Formula  Symmetry  experiment  Method  ΔE_f [eV/atom]
RuRe₅B₂  Cm, No. 8  -  r²SCAN  -0.2
CrRbCl₃  Cmcm, No. 63  -  r2SCAN+U+rVV10  -1.7
Ti₂EuSrO₆  Cmmm, No. 65  -  r²SCAN  -3.5
TbCd3  Cmcm  -  GGA-PBE  -0.3
In₁₂Ir₅  P4/mmm, No. 123  -  r²SCAN  -0.3
DyPtSi  Pnma  -  r²SCAN  -1.3
GdRu2Si  Cmcm  -  r²SCAN  -0.6
Ta₄EuC₄N  R3m, No. 160  -  r²SCAN  -0.8
RuKF₆  R3̄m, No. 166  -  r2SCAN+rVV10  -2.4
WCr₂MnO₈  Immm, No. 71  -  r2SCAN+U  -2.2
LaLiGe₂  Pnma, No. 62  -  GGA-PBE  -0.7
LiNiO2  C2  LiNiO2 (R-3m): formation enthalpy -593.2 kJ/mol, or -1.537 eV/atom (powder, 298 K, high-temperature oxide melt drop solution calorimetry)  r²SCAN  -1.5